Calculated properties

GGA-PBEsol run on Cd1 Mg1 S4 Zn2 (P3m1) finished: CBM effective mass = 0.18 m0
BEEF-vdW run on Al1 Ni1 (Cmmm) finished: cell volume per atom = 14.3 Å^3/atom; vs lab value: Al1 Ni1 (Pm-3m): volume = 11.96 Å³/atom (diffraction)
r²SCAN run on Hg2 Se4 Te1 Zn3 (R3m), (0001) in-plane biaxial strain of +1% finished: strain component in the direction normal to (0001) = -0.719 %
r²SCAN run on Br1 Ca1 O1 (C2/m) (remark: doubtful: two programs disagree under PBEsol) finished: mass density = 3.358 g/cm³, cell parameter along the c axis = 9.802 Å, conventional unit cell angle β = 95.37 degrees
GGA-PBEsol run on Al1 In4 N5 (Imm2), +2.4% uniaxial deformation along [010], cell otherwise fixed finished: energy difference ΔE with respect to the unstrained lattice = 6.494 meV per atom, uniaxial stress (tension positive) = 5.947 GPa
r²SCAN run on Ti2RuZn (P4/mmm), -2% uniaxial strain along [001] finished: cell volume per atom = 14.7 Å^3/atom
DFT-LDA run on La1 Pt3 Rh2 (Cmmm) finished: heat of formation = -0.58 eV atom⁻¹
r²SCAN run on Mg1 Na1 O2 Rb1 (C2/c), at 15 GPa finished: εs = 7.6
GGA-PBEsol run on Ca2Rh2Ag (Immm) finished: cell volume per atom = 20.5 Å^3/atom
MACE-MPA-0 (machine-learned potential) run on In3AlN3Sb (R3m) finished: lowest optical phonon frequency at Γ (imaginary shown as negative) = 29.09 cm-1
GGA-PBEsol run on Fe3 Mn1 (Pm-3m) (remark: doubtful) finished: longitudinal sound velocity vl (polycrystalline) = 7.775 km/s, speed of sound (shear waves, polycrystal) = 4.410 km/s, θD from elastic constants = 678.3 K
r²SCAN run on Ge2 O8 Si1 Sn1 (Cmmm) finished: cell volume per atom = 9.6 Å^3/atom